First-principles data

Compound  Space group  System  Method  Remark  Volume [Å³ per atom]  experiment
carborundum (SiC)  Cmmm, orthorhombic  -  SCAN+rVV10  -  14.4  SiC (24-layer polytype, R3m): volume 10.37 Å³/atom (diffraction)
VNi₅  P6̄2m, hexagonal  -  r2SCAN  -  10.7  -
Co3Ge  Pm-3m  -  PBEsol  -  10.8  -
Sr2AgZn  Fm-3m  -  r2SCAN-L  -  29.7  -
HfSnO₄  Cmmm, orthorhombic  under an applied pressure of 3 GPa  PBEsol  -  12.1  -
Cd2SiO4  Pbam  -  SevenNet-0 (machine-learned potential)  -  11.2  -
AgCuIn  I4mm, tetragonal  (100) in-plane biaxial strain of -1.5%  PBEsol  -  16.4  -
Al5B2P2Sb5  R3m  -  PBEsol  -  23.5  -
Ca₂BeN₂  I4/mmm, tetragonal  -  PBEsol  -  14.2  -
CdZnSeTe  I2₁2₁2₁, orthorhombic  under an applied pressure of 4 GPa  r2SCAN  -  26.7  -
Sn₃GeO₈  P4̄m2, tetragonal  -  rigid-ion Morse (force field)  -  12.5  -
CaMgTl2Br3Cl3  P1  -  LDA  doubtful: the cells may differ in a second way, such as a distortion that only some of them made, so their differences needn't come from the stated change  26.7  -
La2AsTe  P4/mmm  -  N12  -  30.6  -
VRuNi₂  P4/mmm, tetragonal  -  HSE06  -  11.6  -
Cu₆SeS₃  R3, rhombohedral  -  PBEsol  -  14.9  -
Fe₂Pd₄CuPt  Cmmm, orthorhombic  under an applied pressure of 8 GPa  PBEsol  -  13.2  -
MgBe2ZnSe3S  Cm  -  PBEsol  -  19.5  -
Rb₆OTe₂  P3̄m1, trigonal  -  PBEsol+D4  -  35.2  -
HfZr₃Ag₂  P4mm, tetragonal  -  HISS  -  21.3  -
Al4AsSb3  P3m1  -  BEEF-vdW  -  28.8  -
Hf₂Zr₄Ga₃O₃  P1, triclinic  -  HISS  -  15.6  -
Cs2GeF4Br2  I4/mmm  -  HSE06  -  29.8  -
Ta₂MoPt  Fm3̄m, cubic  -  PBEsol  -  16.4  -
Mo₂Ru₃Ag₃  Amm2, orthorhombic  -  r2SCAN+SOC  -  15.4  -
LiYTe₂  I4₁/amd, tetragonal  -  AM05  -  27.8  -
MgCd₂HgTe₄  P4̄2m, tetragonal  -  SG4  -  34.0  -
Zn₂BN₂Cl  C2/c, monoclinic  -  optB88-vdW  -  14.2  -
Ga₅AlAs₄Bi₂  P3m1, trigonal  -  PBEsol  -  25.5  -
ScZrAl₄  F4̄3m, cubic  -  MS1  -  17.9  -
BaPdTe  F4̄3m, cubic  -  HSE06  -  30.2  -
CaVZnF₆  P312, trigonal  (0001) in-plane biaxial strain of +3.6%  CAM-B3LYP  -  13.6  -
SnGeO2  Pc  -  rVV10  -  18.4  -